DFT results

- Ti3NbNi2Al6 [P2/m]: PET-OMat-S (machine-learned potential) atomic volume 15.0 Å³/atom
- rutile TaO2 [P42/mnm]: DFT-r2SCAN atomic volume 11.8 Å³/atom [measured: TaO2 (I41/a): volume 11.31 Å³/atom (diffraction)]
- SnSi11 [P-4m2], +1% (001) biaxial strain: DFT-r2SCAN atomic volume 21.4 Å³/atom
- Pb3ZrSn2O9 [Pmm2]: PET-OMAD-S (machine-learned potential) atomic volume 13.9 Å³/atom
- Sn3CdO4 [P4mm]: r2SCAN+rVV10 atomic volume 17.3 Å³/atom
- Mg3Zn2O5 [R-3m], [1-100] axis strained uniaxially by -2%: SevenNet-l3i5 (machine-learned potential) atomic volume 9.8 Å³/atom
- ZrTiO4 [Cmmm], -0.8% (100) biaxial strain: optB88-vdW atomic volume 11.7 Å³/atom
- fluorite-type SnO2 [Fm-3m]: DFT-PBE atomic volume 11.7 Å³/atom [measured: SnO2 (P42/mnm): volume 11.91 Å³/atom (diffraction)]
- MnPtAgPb [F-43m]: SevenNet-0 (machine-learned potential) atomic volume 18.9 Å³/atom
- YLuB4C4 [P4/m]: DFT-PBEsol atomic volume 9.7 Å³/atom
- BC8 Ge: GFN1-xTB (tight binding) atomic volume 22.6 Å³/atom [measured: Ge (Fd-3m): volume 22.64 Å³/atom (298 K, diffraction)]
- PtFe [Pm-3m]: DFT-r2SCAN (remark: not the ground state) atomic volume 14.2 Å³/atom [measured: PtFe (P4/mmm): volume 13.70 Å³/atom (diffraction)]
- BiSbTe3 [R3m]: PET-OMAD-S+D3(BJ) (machine-learned potential) atomic volume 30.6 Å³/atom
- alpha-Zr [P63/mmc]: EAM (force field) atomic volume 23.2 Å³/atom [measured: volume 23.28 Å³/atom (diffraction)]
- HfSnS4 [Cmmm], -1% biaxial strain in the (001) plane: DFT-PBE atomic volume 23.1 Å³/atom
- Mg7SSe6 [Imm2]: MACE-MPA-0 (machine-learned potential) atomic volume 26.6 Å³/atom
- Cu2Cd2N [P4/mmm]: DFT-r2SCAN atomic volume 15.7 Å³/atom
- CdZnTe2 [P3m1]: DFT-PBEsol atomic volume 30.7 Å³/atom
- CuPt-type InAlP2, external pressure of 1 GPa: DFT-PBEsol atomic volume 22.5 Å³/atom
- TaP [P-6m2]: DFT-PBE atomic volume 16.0 Å³/atom
- MgSnO2 [P4mm]: vdW-DF2 atomic volume 20.1 Å³/atom
- Ag2CuAl [P3m1], external pressure of 5 GPa: PET-MAD-S 1.6 (machine-learned potential) atomic volume 14.7 Å³/atom
- L10 PtZn: DFT-PBEsol atomic volume 14.0 Å³/atom [measured: volume 14.40 Å³/atom (diffraction)]
- AgCuAu2Sn2 [Immm], [001] axis strained uniaxially by -0.75%: PET-OMat-S (machine-learned potential) atomic volume 19.8 Å³/atom
- ScZrGa2 [Pmmm]: DFT-PBEsol atomic volume 18.1 Å³/atom
- SbI3 [P-31m]: PBE+D3(BJ) atomic volume 40.5 Å³/atom [measured: SbI3 (R-3): volume 42.20 Å³/atom (diffraction)]
- TlCu4Se3 [P4/mmm], [001] axis strained uniaxially by -2%: DFT-PBEsol atomic volume 18.5 Å³/atom
- CdMgC2S6 [R-3], +1% (0001) biaxial strain: DFT-r2SCAN atomic volume 19.4 Å³/atom
- 2H-NbSe2, +0.5% (0001) biaxial strain: PBE+D3(BJ) atomic volume 20.8 Å³/atom [measured: unstrained NbSe2 (P63/mmc): volume 21.44 Å³/atom (diffraction)]
- Ba2ZrTiO6 [Amm2]: revPBE atomic volume 14.7 Å³/atom
- InLiO [P-42m]: MACE-MPA-0 (machine-learned potential) atomic volume 16.8 Å³/atom
- Co3InSnS2 [R-3m]: DFT-PBE atomic volume 15.8 Å³/atom